Simulation summary

Formula & Symmetry & experiment & Functional & Remark & ΔE$_f$ [eV atom⁻¹] \\
\hline
Zn$_2$Cd$_2$SSe$_2$Te & Amm2, No. 38 & - & PET-OMat-S (machine-learned potential) & - & -0.59 \\
LiAuGe$_2$ & P$\bar{6}$m2, No. 187 & - & DFT (r2SCAN) & - & 0.45 \\
Mg$_2$ScZn & P4mm, No. 99 & - & PET-OMat-S (machine-learned potential) & - & -0.15 \\
ZnSiAsP & I2$_1$2$_1$2$_1$, No. 24 & - & DFT-PBEsol & - & -0.24 \\
HfZr$_4$WN$_6$ & P3m1, No. 156 & - & DFT (r2SCAN) & - & -1.55 \\
Na3ReO4 & I-42m & - & DFT (r2SCAN) & - & -1.79 \\
CaZnW2O8 & I-4 & - & vdW-DF-cx & - & -2.52 \\
HfWN & P31m, No. 157 & - & MACE-MPA-0 (machine-learned potential) & - & -0.72 \\
LaAl$_3$ & R$\bar{3}$m, No. 166 & LaAl3 (P63/mmc): formation enthalpy = -176 kJ/mol (powder, direct calorimetry) & vdW-DF2 & - & -0.41 \\
AlGeTe$_2$ & R$\bar{3}$m, No. 166 & - & vdW-DF & - & -0.17 \\
LaAu$_4$Pd & F$\bar{4}$3m, No. 216 & - & hybrid DFT (HSE06) & - & -0.57 \\
MgYNO & P4/mmm & - & r2SCAN+rVV10 & - & -2.41 \\
TeSe$_2$ & P4$_1$2$_1$2, No. 92 & - & DFT-PBEsol & - & 0.10 \\
ZrWSe4 & P2/m & - & vdW-DF3-opt2 & - & -0.78 \\
Mg$_3$Hf$_3$NiPd$_5$ & Cmm2, No. 35 & - & DFT-PBEsol & - & -0.63 \\
YGaH$_6$ & R$\bar{3}$m, No. 166 & - & DFT-PBEsol & - & -0.05 \\
Y2Cl2I3Br & P1 & - & r2SCAN+rVV10 & doubtful: it includes the strain energy of another functional's geometry & -2.23 \\
Sn$_3$S$_5$Se & R3, No. 146 & - & DFT (LDA) & - & -0.50 \\
ScFeO$_3$ & Amm2, No. 38 & - & DFT-PBEsol & not the ground state & -2.35 \\
TiNbGeC & P6$_3$mc, No. 186 & - & DFT (LDA) & - & -0.76 \\
ScPd4Au & F-43m & - & DFT-PBEsol & - & -0.47 \\
MgZn$_2$Se$_2$Te & Cm, No. 8 & - & DFT-PBEsol & - & -0.73 \\
Sc$_2$Cl$_2$I$_3$Br & P1, No. 1 & - & r2SCAN+D3(BJ) & - & -2.04 \\
HfZrSe$_{10}$ & Amm2, No. 38 & - & revTPSS & doubtful: it includes the strain energy of another functional's geometry & -0.74 \\